antifluorite sodium sulfide, (110)-plane biaxial strain: -1.5% by PBEsol on HSE06 bands+SOC -> electron mobility at 300 K (mean over directions) 90.34 cm²/(V s), electron mobility at 300 K (in the strained plane, on average) 90.31 cm²/(V s), electron mobility at 300 K (normal to the strained plane) 90.41 cm²/(V s)
O3-NaRhO2 by PBEsol on HSE06 bands+SOC -> electron mobility at 300 K (mean over directions) 46.45 cm²/(V s), electron mobility at 300 K (in the basal plane) 52.58 cm²/(V s), electron mobility at 300 K (along c) 34.19 cm²/(V s)
InAlN2 (R-3m) by PBEsol on HSE06 bands+SOC -> electron mobility at 300 K (mean over directions) 1098 cm²/(V s), electron mobility at 300 K (in the basal plane) 1029 cm²/(V s), electron mobility at 300 K (along c) 1234 cm²/(V s), electron mobility at 300 K (in the strained plane, on average) 1029 cm²/(V s), electron mobility at 300 K (normal to the strained plane) 1234 cm²/(V s), hole mobility at 300 K (mean over directions) 74.40 cm²/(V s)
antifluorite Li2S (Fm-3m), +1.2% biaxial strain in the (111) plane by PBEsol on HSE06 bands+SOC -> electron mobility at 300 K (mean over directions) 120.0 cm²/(V s), electron mobility at 300 K (in the strained plane, on average) 119.3 cm²/(V s), electron mobility at 300 K (normal to the strained plane) 121.6 cm²/(V s)
AlBAs2 (P-4m2), (001)-plane biaxial strain: -1% by PBEsol on HSE06 bands+SOC (remark: doubtful) -> electron mobility at 300 K (mean over directions) 224.2 cm²/(V s), electron mobility at 300 K (in the strained plane, on average) 186.5 cm²/(V s), electron mobility at 300 K (normal to the strained plane) 299.4 cm²/(V s), hole mobility at 300 K (mean over directions) 945.7 cm²/(V s), hole mobility at 300 K (normal to the strained plane) 859.9 cm²/(V s)
zinc-blende ZnSe (F-43m), +2% biaxial strain in the (111) plane by PBEsol on HSE06 bands+SOC -> electron mobility at 300 K (mean over directions) 738.3 cm²/(V s), electron mobility at 300 K (in the strained plane, on average) 744.9 cm²/(V s), electron mobility at 300 K (normal to the strained plane) 725.0 cm²/(V s), hole mobility at 300 K (mean over directions) 95.89 cm²/(V s), hole mobility at 300 K (in the strained plane, on average) 55.22 cm²/(V s), hole mobility at 300 K (normal to the strained plane) 177.2 cm²/(V s) [observed: ZnSe (F-43m): hole mobility = 28 cm²/(V s) (300 K, undoped); unstrained ZnSe (F-43m): electron mobility = 0.054 m²/(V s), or 540 cm²/(V s) (300 K, Hall mobility, highest value)]
NaCl-type calcium telluride, 1 GPa by PBEsol on HSE06 bands+SOC -> electron mobility at 300 K (mean over directions) 106.1 cm²/(V s), hole mobility at 300 K (mean over directions) 89.54 cm²/(V s)
MgHgS2 (P-4m2), +2% biaxial strain in the (001) plane by PBEsol on HSE06 bands+SOC (remark: doubtful) -> electron mobility at 300 K (mean over directions) 222.0 cm²/(V s), electron mobility at 300 K (in the strained plane, on average) 225.4 cm²/(V s), electron mobility at 300 K (normal to the strained plane) 215.1 cm²/(V s)
BeZnS2 (P3m1), (0001)-plane biaxial strain: +3% by PBEsol on HSE06 bands+SOC -> electron mobility at 300 K (mean over directions) 59.72 cm²/(V s), electron mobility at 300 K (in the strained plane, on average) 66.61 cm²/(V s), electron mobility at 300 K (normal to the strained plane) 45.96 cm²/(V s), hole mobility at 300 K (mean over directions) 38.23 cm²/(V s), hole mobility at 300 K (in the strained plane, on average) 41.51 cm²/(V s), hole mobility at 300 K (normal to the strained plane) 31.68 cm²/(V s)
InAl2N3 (P-3m1) by PBEsol on HSE06 bands+SOC -> electron mobility at 300 K (mean over directions) 475.7 cm²/(V s), electron mobility at 300 K (in the basal plane) 454.6 cm²/(V s), electron mobility at 300 K (along c) 518.0 cm²/(V s), hole mobility at 300 K (mean over directions) 45.38 cm²/(V s), hole mobility at 300 K (in the basal plane) 29.53 cm²/(V s), hole mobility at 300 K (along c) 77.06 cm²/(V s)
2H-SiC (P63mc), -0.5% biaxial strain in the (10-10) plane by PBEsol on HSE06 bands+SOC -> electron mobility at 300 K (mean over directions) 1589 cm²/(V s), electron mobility at 300 K (in the strained plane, on average) 1719 cm²/(V s), electron mobility at 300 K (normal to the strained plane) 1330 cm²/(V s), hole mobility at 300 K (mean over directions) 195.1 cm²/(V s), hole mobility at 300 K (in the strained plane, on average) 237.3 cm²/(V s), hole mobility at 300 K (normal to the strained plane) 110.6 cm²/(V s) [observed: unstrained SiC (4H): electron mobility = 1000 cm²/(V s) (bulk mobility, upper value); unstrained SiC (phase not stated): hole mobility = 40 cm²/(V s) (300 K, drift mobility, highest value obtained)]
zinc-blende BP (F-43m), +2.4% uniaxial strain along [111] by PBEsol on HSE06 bands+SOC -> electron mobility at 300 K (mean over directions) 870.5 cm²/(V s), electron mobility at 300 K (along the stress) 1082 cm²/(V s), electron mobility at 300 K (across the stress, on average) 764.6 cm²/(V s), hole mobility at 300 K (mean over directions) 1663 cm²/(V s), hole mobility at 300 K (along the stress) 759.8 cm²/(V s), hole mobility at 300 K (across the stress, on average) 2114 cm²/(V s) [observed: BP (F-43m): hole mobility = 500 cm²/(V s) (1e+18 carriers per cm³, 295 K); unstrained BP (zincblende, F-43m): electron mobility = 120 cm²/(V s) (300 K, drift mobility)]
GeSiC2 (R3m) by PBEsol on HSE06 bands+SOC (remark: doubtful) -> electron mobility at 300 K (mean over directions) 817.0 cm²/(V s), electron mobility at 300 K (in the basal plane) 720.3 cm²/(V s), electron mobility at 300 K (along c) 1010 cm²/(V s), electron mobility at 300 K (in the strained plane, on average) 865.3 cm²/(V s), electron mobility at 300 K (normal to the strained plane) 720.3 cm²/(V s), hole mobility at 300 K (mean over directions) 313.9 cm²/(V s)
BaAlGeH (P3m1), 2 GPa by PBEsol on HSE06 bands+SOC -> electron mobility at 300 K (mean over directions) 154.5 cm²/(V s), electron mobility at 300 K (in the basal plane) 200.7 cm²/(V s), electron mobility at 300 K (along c) 62.08 cm²/(V s), hole mobility at 300 K (mean over directions) 184.2 cm²/(V s), hole mobility at 300 K (in the basal plane) 227.6 cm²/(V s), hole mobility at 300 K (along c) 97.39 cm²/(V s)
SrMg2N2 (P-3m1), (0001)-plane biaxial strain: +0.8% by PBEsol on HSE06 bands+SOC -> electron mobility at 300 K (mean over directions) 308.0 cm²/(V s), electron mobility at 300 K (in the strained plane, on average) 284.9 cm²/(V s), electron mobility at 300 K (normal to the strained plane) 354.2 cm²/(V s)
zinc-blende ZnS by PBEsol on HSE06 bands+SOC -> electron mobility at 300 K (mean over directions) 459.5 cm²/(V s), electron mobility at 300 K (in the strained plane, on average) 459.5 cm²/(V s), electron mobility at 300 K (normal to the strained plane) 459.5 cm²/(V s), hole mobility at 300 K (mean over directions) 48.15 cm²/(V s), hole mobility at 300 K (in the strained plane, on average) 48.15 cm²/(V s), hole mobility at 300 K (normal to the strained plane) 48.15 cm²/(V s) [observed: electron mobility = 165 cm²/(V s) (cubic, 300 K), hole mobility = 10 cm²/(V s) (β, zincblende)]